Calculated properties

Calculations on MgHg2Zn3Se6 (Pmm2, No. 25) with HSE yield a computed direct gap Eg,dir of 1.457 eV and a median of the optical transition energies of 6.082 eV.
With r²SCAN, we obtain for ordered Ga0.5Al0.5N (C2/m, No. 12) a computed direct gap Eg,dir of 3.007 eV.
With r2SCAN+D3(BJ), we obtain for Bi2S2Se (R3m, No. 160) a computed direct gap Eg,dir of 0.843 eV.
Calculations on MgSbTe2Cl (C2/m, No. 12) with DSH yield a computed direct gap Eg,dir of 1.958 eV.
Calculations on C8H4N2Se2 (P2_1/c, No. 14) (keeping the C8H4N2S2 lattice) with rVV10 yield a computed direct gap Eg,dir of 2.551 eV.
Calculations on Pt3SSe5 (P31m, No. 157) with HSE06+D3(BJ) yield a computed direct gap Eg,dir of 0.170 eV.
With HSE, we obtain for MgGaF5 (C2/c, No. 15) (biaxially strained by -3.6% in the (100) plane, cell otherwise fixed) a computed direct gap Eg,dir of 8.130 eV, a mh* (harmonic average over directions) of 3.724 mₑ, an energy relative to the unstrained structure of 24.14 meV atom⁻¹ and a mean in-plane normal stress in the tension-positive convention of -9.196 GPa.
Calculations on C22H24S2 (P-1, No. 2) with r2SCAN+D4 yield a computed direct gap Eg,dir of 2.848 eV.
Calculations on γ-TeO2 (P2_12_12_1, No. 19) with HSE yield a computed direct gap Eg,dir of 4.583 eV and a median of the optical transition energies of 8.236 eV. Experimentally, TeO2 (alpha-TeO2 (paratellurite), P41212) has a smallest direct gap of 3.79 eV (powder, diffuse reflectance spectroscopy).
With HSE, we obtain for CdIn2SiO6 (R3, No. 146) (uniaxial strain ∥ [0001]: +4.5%) a computed direct gap Eg,dir of 2.798 eV.
With LDA, we obtain for C4H12F4O2S2Sn2 (P-1, No. 2) (at 1.5 gigapascals) a computed direct gap Eg,dir of 3.947 eV.
Calculations on SrHOBr (P63mc) with ωB97X yield a computed direct gap Eg,dir of 10.14 eV.